DFT results

compound, space group, method, remark, formation energy per atom [eV atom⁻¹], experiment
cubic perovskite NaSbO3, -, DFT-LDA, -, -1.74, -
PbGe5C2, P3m1, vdW-DF, -, 0.63, -
InGaPAs, Pmm2, SCAN, doubtful: it includes the strain energy of another functional's geometry, -0.35, -
Li3SbTe4, Pm-3m, rSCAN, doubtful: it includes the strain energy of another functional's geometry, -0.33, -
NaSb, P63/mmc, AM05, doubtful: it includes the strain energy of another functional's geometry, 0.39, "NaSb (monoclinic, P21/c): formation enthalpy = -15.8 kcal/mol (298 K)"
In4GaSb5, I-4m2, DFT (PBE), -, -0.12, -
Y2Sc3Al2N7, Imm2, DFT (PBE), -, -1.50, -
AlNbO4, Pbcn, DFT-LDA, doubtful: it includes the strain energy of another functional's geometry, -3.25, -
MgSiP2O8, Amm2, r2SCAN meta-GGA, -, -2.53, -
Pb2TiRuO6, P4/mmm, DFT (PBEsol), doubtful: it includes the strain energy of another functional's geometry, -1.73, -
Zn2BiBr, R3m, r2SCAN+D4+SOC, -, -0.20, -
TiSi2-type TiGe2, -, PET-OMat-S (machine-learned potential), -, -0.43, -
CoSb3 skutterudite, -, PET-OMat-S (machine-learned potential), -, -0.17, formation enthalpy = -15 kcal/mol (298 K)
RbNaHI, P4mm, DFT (PBE), -, -0.78, -
CdZn5S3Te3, P3m1, PET-OMAD-S (machine-learned potential), -, -0.51, -
thenardite (Na2SO4), -, r2SCAN meta-GGA, doubtful: it includes the strain energy of another functional's geometry, -2.01, formation enthalpy = -1391 kJ/mol (298 K)
ilmenite LiNbO3, -, DFT-LDA, -, -2.95, "LiNbO3 (rhombohedral, R3c): formation enthalpy = -1342 kJ/mol, or -2.782 eV/atom (powder, 298 K, oxide melt solution calorimetry with thermochemical cycle)"
α-NaS, P-62m, DFT (PBE), doubtful: it includes the strain energy of another functional's geometry, -0.83, "formation enthalpy = -397.06 kJ/mol for Na2S2, or -1.0288 eV/atom (β, single crystal, 298.15 K)"
KAgPbN2, P-4m2, DFT (PBEsol), doubtful: it includes the strain energy of another functional's geometry, 0.83, -
Hf2Se3Te, P3m1, r2SCAN meta-GGA, doubtful: it includes the strain energy of another functional's geometry, -1.22, -
SnGeSi2O8, Pmmm, DFT (PBEsol), -, -2.19, -
W3MoTe8, Pm, rev-vdW-DF2, doubtful: it includes the strain energy of another functional's geometry, -0.02, -
CoNiAl2, P4/mmm, SevenNet-0 (machine-learned potential), -, -0.65, -
Cs4CaMn3F12, R-3m, PBE+U, -, -3.19, -